According to PBEsol+D3, Be₂Zn₂STe₃ (P-4m2) has a volume per atom of 22.1 Å³ per atom. At the MACE-MPA-0 (machine-learned potential) level, Bi₂O₂Se (Immm) shows a heat of formation of -0.99 eV per atom. In experiments on Bi2O2Se (I4/mmm), the formation enthalpy is -438 kJ/mol (give or take 0.035, at 298 K, from decomposition pressures).